| crystal | space group | method | Hill-averaged shear modulus GH [GPa] | polycrystalline Young's modulus (Hill) [GPa] | elastic stiffness coefficient c11 [GPa] | elastic stiffness coefficient c12 [GPa] | elastic stiffness coefficient c44 [GPa] | observed |
|---|---|---|---|---|---|---|---|---|
| cubic GeTe | Fm-3m | DFT-PBEsol | 46.37 | 109.2 | 175.7 | -3.14 | 28.91 | GeTe (R3m): shear modulus = 20 GPa (resonant ultrasound spectroscopy at room temperature); GeTe (rhombohedral, R3m): Young's modulus = 58.5 GPa (ceramic, 300 K, derived from ultrasonic sound velocities) |
| Cl1 Tl1 | Fm-3m | DFT-PBE | 7.07 | 18.81 | 37.41 | 8.94 | 4.25 | Cl1 Tl1 (Pm-3m): shear modulus = 9.3 GPa, Young's modulus = 25 GPa |